DFT results

| compound | symmetry | case | method | remark | computed bandgap energy [eV] | experimental value |
|---|---|---|---|---|---|---|
| monoclinic AgCNS | - | external pressure of 4 GPa | DFT-LDA | - | 1.57 | AgCNS (C2/c): band gap 3.4 eV (powder, nanostructure, diffuse reflectance) |
| Ag | Fm-3m | - | optB86b-vdW | - | 0.00 | band gap 0 eV (a metal, no gap) |
| anti-Ruddlesden–Popper Ca4Bi2O | - | shear strain of +1.5% between the [100] and [001] directions | hybrid DFT (HSE06) | - | 1.46 | - |
| YTiIr2Al | I-4m2 | - | r2SCAN+SOC | - | 0.00 | - |
| Pb5SnS5Te | P3m1, No. 156 | - | hybrid DFT (HSE06) | - | 0.36 | - |
| CsK2InCl6 | R3 | - | hybrid DFT (HSE06) | - | 5.21 | - |
| Zn3Ga5 | R-3m, No. 166 | - | LAK | - | 0.00 | - |
| RaMgBiH | P3m1, No. 156 | - | mTASK | - | 2.93 | - |
| In4S4TeSe | C2/m | - | HISS+SOC | - | 0.65 | - |
| hcp aluminum | P6_3/mmc, No. 194 | shear strain of +1.2% between the [1-100] and [0001] directions | DFT (PBEsol) | - | 0.00 | unstrained Al (Fm-3m): band gap 0 eV (a metal, no gap) |
| ZnTe | F-43m | +0.75% shear strain between [110] and [001] | DD-r2SCANH | - | 2.37 | unstrained ZnTe (F-43m): band gap 2.26 eV |
| In4N3Sb | Pm, No. 6 | - | M06-SX | - | 0.00 | - |
| Nb4Cu3 | P6/mmm | - | DFT (r2SCAN) | - | 0.00 | - |
| NiAs-type scandium monotelluride | - | - | WC | - | 0.00 | - |
| LuScTi4Co6 | I4/mmm, No. 139 | external pressure of 5 GPa | DFT (PBEsol) | - | 0.00 | - |
| Cd2InAl3O8 | R-3m | on the lattice of Zn2InAl3O8 | r2SCAN+D3(BJ)-ATM | - | 3.01 | - |
| LaCo2SbAs | Fmm2, No. 42 | - | PBEsol+DMFT | - | 0.00 | - |
| ordered In0.5Al1.5NAs | P3m1, No. 156 | shear strain of +1.2% between the [1-100] and [11-20] directions | SOGGA | - | 0.00 | - |
| Pd4SnBi | F-43m | on the lattice of Ag4SnBi | WC | - | 0.00 | - |
| Ta4CO | C2/m, No. 12 | at the lattice parameters of Ta4CN | GAM | - | 0.00 | - |
| MgCd3Zn2Se6 | P3m1, No. 156 | - | HSEsol | - | 1.70 | - |
| CdGePAs | I2_12_12_1, No. 24 | - | M06-SX | - | 1.20 | - |
| BaPb2I6 | R-3m, No. 166 | - | hybrid DFT (HSE06) | - | 2.95 | - |
| α-germanium telluride | - | - | GW (G0W0@r2SCAN) | - | 0.86 | optical gap 0.5 eV |
| LiAg2SbS4 | I-4, No. 82 | +1% uniaxial strain parallel to [110] | hybrid DFT (HSE06) | - | 1.97 | - |
| La2CuZn | Pmm2, No. 25 | - | hybrid DFT (HSE06) | - | 0.00 | - |
| ZnGa2SeS3 | Cm | - | DFT (r2SCAN) | - | 2.11 | - |
| Na3HgF6 | R3, No. 146 | external pressure of 12 GPa | BLYP | doubtful: a missing or small moment may come from starting with too little spin, or none | 0.00 | - |
| ScAlCO | P63mc | +1.6% uniaxial strain along [1-100] | hybrid DFT (HSE06) | - | 2.14 | - |
| MgSn2 | P-62m, No. 189 | at the lattice parameters of MgIn2 | r2SCAN+SOC | - | 0.00 | - |
| PdAuZn | I4mm, No. 107 | +2.25% biaxial strain in (001), no Poisson relaxation | HSE12s | doubtful: it relaxed to a cell whose proportions differ from the given one's by over 8% | 0.00 | - |
| YGaAlN3 | P6_3mc, No. 186 | at the lattice parameters of ScGaAlN3 | hybrid DFT (HSE06) | - | 3.41 | - |